Simulation summary

When the aqueous oxidation of the Si-Si bond of SiF-Si at a corner of a ten-atom cage cut from silicon and capped with H, as on a (111) face (a cluster model of silicon) by peracetic acid (3 further explicit waters, etchant at 1 mol/L, multistep oxidation) is calculated with PBE0-D3(BJ)/SMD//B3LYP-D4 (remark: this method missed its lab check; in ωB97M-V/SMD it lies below a neighboring minimum, so is no barrier from that side), the Gibbs energy of the first transition state relative to the separated reactants (Si-O forms and H transfer, 25 °C) is 69.6 kJ/mol. When the ligand-exchange equilibrium [NbO(OH)4(H2O)]⁻ + H4SiO4 ⇌ [NbO(H3SiO4)(OH)3(H2O)]⁻ + H2O in water (ligand, in any protonation state: silicate) is calculated with PBE0-D3(BJ)/SMD//B3LYP-D4 with no outer waters (remark: not checked against measurements, and ωB97M-V/SMD's mean absolute error on binding constants is 8.1 log units), the log10 of the equilibrium constant at 25 °C is 4.6. We ran RPBE on CuPt7 [#225] and found that its lattice constant a is 7.9177 Å. Experiment gives it a = 7.789 Å (diffraction). When the gas-phase dissociative electron attachment e⁻ + GaMe2(AsH3) → GaMe2⁻ + AsH3 is calculated with PBE0-D3(BJ)//ωB97X-D3(BJ) (remark: not checked against measurements), the thermochemical threshold energy at 0 K is -0.62 eV. We ran rev-vdW-DF2 on CH3O adsorbed on Si/Ti-terminated Ti5Si3(0001) (remark: this method missed its lab check; the program warned about an electronic state) and found that its formation energy (against CH4(g), H2O(g) and H2(g)) is -1.48 eV. When Hf incorporated on the Sc sublattice in Al7N8Sc [#8] (alloy with ordered site occupancies) is calculated with DD-RSH-CAM (remark: a lower state may be missing; this method missed its lab check on levels), the emission width at 300 K (hole capture at charge 0) is 0.74 eV. We ran a collision-limit estimate on PBE0-D3(BJ) on the gas-phase reaction Ru(PF3)4 → Ru(PF3)3 + PF3 (remark: not checked against measurements; a ground state's spin is unsure) and found that its log10 of an upper bound on the high-pressure rate constant in s⁻¹ (200 °C) is -1.5, its log10 of an upper bound on the high-pressure rate constant in s⁻¹ (300 °C) is 2.1 and its log10 of an upper bound on the high-pressure rate constant in s⁻¹ (400 °C) is 4.6. We ran rev-vdW-DF2 on the reaction Ru(C6H6)(chd)* → Ru(cyclo[CH2CHCHCHCHCH])(C6H6)* + H* on Ru/Si-terminated CsCl-type RuSi(110) (chd: 1,3-cyclohexadiene) (remark: this method puts whole depositions too far uphill) and found that its reaction energy (each species adsorbed separately) is -0.71 eV. When S diffusion along the Σ5(310)[001] STGB in fcc Ag is calculated with PBEsol (remark: the same calculation in r2SCAN missed its lab check), the migration barrier of the pair of substitutional S and a vacancy on Ag sites (along [001]) is 0.40 eV, the migration barrier of the pair of substitutional S and a vacancy on Ag sites (along [1-30]) is 0.57 eV and the migration barrier of the S interstitial or interstitialcy (along [001]) is 0.33 eV. When pentakis(dimethylamido)tantalum adsorbed on a full inhibitor layer of acetylacetone (enol) (bound by Hacac → C5H7O2* + ½ H2; 2.7 per nm²) on pristine Cu(111) (1.48 nm² supercell) is calculated with rev-vdW-DF2//r2SCAN+rVV10 (remark: not checked against measurements), the molecular adsorption energy (negative if bound) is -0.57 eV. We ran rev-vdW-DF2 on the reaction ZrCp2* + H* → Zr(Cp)* + CpH* on Si-terminated ZrSi2(021) (axes c < a < b) (remark: this method puts whole depositions too far uphill) and found that its reaction energy (each species adsorbed separately) is -0.17 eV. We ran r2SCAN+rVV10 on Zr(NEtMe)4 adsorbed on a free sheet of graphene (non-dissociative adsorption, θ = 0.77 nm⁻²) and found that its shortest nonbonded distance from adsorbate H to surface C is 2.68 Å and its largest change in Zr-N bond length on adsorption is 0.017 Å.